PbBi2S4 (space group Pnma, orthorhombic); revTPSS; bulk modulus 53 GPa [experiment: bulk modulus = 43.9 GPa (galenobismutite, single crystal, single-crystal X-ray diffraction)]
face-centered cubic Sr; PBE0; bulk modulus 11 GPa [experiment: bulk modulus = 12.4 GPa (quoted experiment)]
Ti2GaN MAX phase; r2SCAN0; bulk modulus 189 GPa [experiment: bulk modulus = 189 GPa (powder, synchrotron XRD in a diamond anvil cell to 50 GPa)]
pyrope (Mg3Al2Si3O12); revPBE+D3; bulk modulus 166 GPa [experiment: bulk modulus = 172.8 GPa (pyrope, garnet, single crystal, 298 K, adiabatic)]
cyanospinel K2Zn(CN)4; SCAN; bulk modulus 20 GPa
B2 LaAg; PBE0; bulk modulus 54 GPa [experiment: bulk modulus = 48.9 GPa (270 K, from measured elastic constants)]
cubic BaTiO3 (space group Pm-3m); RPBE; bulk modulus 149 GPa [experiment: bulk modulus = 200 GPa (cubic perovskite)]
CoFe2O4 (space group Imma, orthorhombic); r2SCAN0; bulk modulus 209 GPa [experiment: CoFe2O4 (Fd-3m): bulk modulus = 185.7 GPa (single crystal, from measured single-crystal elastic constants)]
cubanite (CuFe2S3); PBE; bulk modulus 65 GPa [experiment: bulk modulus = 55 GPa (orthorhombic cubanite, single crystal, 300 K, single-crystal XRD compression)]
cubic FeV2O4; AM05; bulk modulus 180 GPa
rhombohedral BiFeO3 (space group R3c); r2SCAN+rVV10; bulk modulus 122 GPa [experiment: bulk modulus = 100 GPa (powder, synchrotron XRD in a diamond anvil cell at room temperature)]
BeAlSiO4(OH) (space group P21/c, monoclinic); revPBE+D3; bulk modulus 144 GPa [experiment: bulk modulus = 159 GPa (euclase, single crystal, isothermal, pressure derivative assumed 4, static compression)]
iodargyrite (AgI); vdW-DF2; bulk modulus 22 GPa [experiment: bulk modulus = 24 GPa (β)]
Rb2CuCl4 (space group Cmce, orthorhombic); r2SCAN+U+rVV10; bulk modulus 22 GPa
B4C (space group Cm, monoclinic); rVV10; bulk modulus 236 GPa [experiment: B4C (R-3m): bulk modulus = 253.7 GPa (298 K)]
matlockite-type PbBrF; AM05; bulk modulus 23 GPa